First-principles data

compound, symmetry, system, functional, average volume per atom [Å³ per atom], observed
GaAs, -, -, GGA-PBE, 23.8, volume 22.59 Å³/atom (diffraction)
BaPbHf2O6, Pmm2, -, MACE-MPA-0+D3(BJ) (machine-learned potential), 14.5, -
Cu2InAlSe4, I-4, uniaxially strained by +1.5% along [100], GGA-PBEsol, 22.8, -
Cs-I, -, -, PBE+D4, 118.5, "volume 110.45 Å³/atom (5 K, diffraction)"
SiSn, P3m1, -, GFN1-xTB (tight binding), 27.2, -
InGaAsSb, R3m, -, GGA-PBE, 29.8, -
AlB2N3, C2/m, at 1.5 gigapascals, rev-vdW-DF2, 9.9, -
hcp Re, -, -, PET-OMAD-S (machine-learned potential), 14.6, volume 14.71 Å³/atom (diffraction)
GaSc4Al2N7, I4mm, -, GGA-PBE, 10.6, -
WTiO4, Pnc2, -, PET-OMAD-S (machine-learned potential), 10.7, -
Ba2ZrHfO6, P4/mmm, -, RPBE, 15.4, -
Sr2Ca2As2O, Cmm2, (100) in-plane biaxial strain of -2%, GGA-PBEsol, 23.9, -